PBE+D3 predicts that BiSbSeTe2 in R3m, #160 (P = 6 GPa) has a lowest optical phonon at the zone centre (negative if imaginary) of 58.14 cm⁻¹.
mBJ gives CuBiO2 (copper bismuth oxide) in P3m1, #156 (P = 8 GPa) an electron effective mass of 1.80 electron masses.
HSE06 gives Sn2GeSiO8 in P2/m, #10 (biaxially strained by -3% in the (001) plane) a theoretical smallest direct gap of 3.790 eV.
r2SCAN predicts that TaMo3CN in Cm, #8 has a volume of 12.6 Å³ per atom.
PBE gives Li2PbMgP2O8 in P-3 (+1.6% uniaxial strain along [11-20], other dimensions held) a theoretical smallest direct gap of 4.780 eV.
LDA gives trigonal Te in P3121 (at 4 GPa) (remark: without LO-TO splitting) a highest zone-center phonon of 129 cm⁻¹. In the lab, Te (P3221) at ambient pressure shows a highest zone-centre phonon of 141 cm⁻¹ (Raman at room temperature).
LDA predicts that Cd2Zn3O5 (cadmium zinc oxide) in R3m, #160 has a volume of 13.0 Å³ per atom.
HSE06@PBE predicts that SrYGaO4 (strontium yttrium gallium oxide) in I4mm, #107 (P = 8 GPa) has a theoretical smallest direct gap of 6.007 eV.
r2SCAN gives NaCl (sodium chloride) a volume of 22.0 Å³ per atom. When NaCl (Fm-3m) is measured, the volume is 21.99 Å³/atom (293 K, diffraction).
PBE predicts that zircon GdVO4 (biaxially strained by -1% in the (001) plane) has a theoretical band gap of 2.85 eV.
LAK predicts that SnZn3S4 (tin zinc sulfide) in P4/mmm, #123 has a density of states within about 0.2 eV of the Fermi level of 0.125 states/eV per atom.
LDA gives Si2GeSn in P3m1, #156 (+3% [11-20] uniaxial strain) a mean transverse strain of -0.785 %.